alpha-SnSe [Pnma] by r2SCAN+rVV10 → bulk modulus B$_0$ 31 GPa [measured: bulk modulus 39.8 GPa (GeS-type orthorhombic (Phase I), powder, 300 K, EOS fit to synchrotron XRD P-V data)]
β-AgI by r2SCANh → bulk modulus B$_0$ 28 GPa [measured: bulk modulus 24 GPa (β)]
bixbyite In2O3 [Ia-3] by vdW-DF-cx → bulk modulus B$_0$ 157 GPa [measured: bulk modulus 178.9 GPa (cubic)]
BaV$_2$O$_6$·H$_2$O [P2$_1$2$_1$2$_1$] by optB86b-vdW, Reuss's bound, as under hydrostatic pressure → bulk modulus B$_0$ 32 GPa
WB$_4$ [P6$_3$/mmc] by B3LYP → bulk modulus B$_0$ 293 GPa [measured: WB4 (hexagonal hP10, P63/mmc): bulk modulus 262.5 GPa (single crystal, 295 K, single-crystal X-ray diffraction under pressure to 54 GPa)]
rutile ZnF2 [P42/mnm] by B3LYP → bulk modulus B$_0$ 104 GPa [measured: bulk modulus 110.54 GPa (rutile, 298 K, adiabatic, Hill average of single-crystal constants, ultrasonic pulse)]
zinc-blende CdTe [F-43m] by revTPSS → bulk modulus B$_0$ 38 GPa [measured: bulk modulus 42.4 GPa (cubic, 298 K)]
YbAgGe [P-62m] by GGA-PBE → bulk modulus B$_0$ 67 GPa
CuAl2-type Zr$_2$Ni by revTPSS → bulk modulus B$_0$ 130 GPa [measured: bulk modulus 119 GPa (CuAl2 (C16) type, extrapolated to 0 K)]
B1 RbF by PET-OMAD, Reuss's bound at 300 K, on a structure that the potential relaxed and DFT didn't → bulk modulus B$_0$ 23 GPa [measured: bulk modulus 26.2 GPa (NaCl structure, 298 K, adiabatic)]
pyrite-type PtSb$_2$ [Pa$\bar{3}$] by PBE0 → bulk modulus B$_0$ 127 GPa
inverse spinel CoFe$_2$O$_4$ [Imma] by r2SCANh → bulk modulus B$_0$ 201 GPa [measured: CoFe2O4 (inverse spinel, Fd-3m): bulk modulus 179.4 GPa (298 K, reciprocal of compressibility)]
LaB$_6$ [Pm$\bar{3}$m] by revPBE → bulk modulus B$_0$ 169 GPa [measured: bulk modulus 173 GPa (CaB6 type)]
MnSiO$_3$ clinopyroxene by r2SCAN+rVV10, Reuss's bound, as under hydrostatic pressure → bulk modulus B$_0$ 77 GPa [measured: bulk modulus 102 GPa (clinopyroxene P21/c)]
Ti3SiC2 [P63/mmc] by r2SCAN+D3 → bulk modulus B$_0$ 200 GPa [measured: bulk modulus 206 GPa (diamond-anvil cell XRD)]
gadolinium gallium garnet (Gd$_3$Ga$_5$O$_{12}$) by GGA-PBE → bulk modulus B$_0$ 151 GPa [measured: bulk modulus 169 GPa (X-ray diffraction in a diamond-anvil cell to 10.2 GPa)]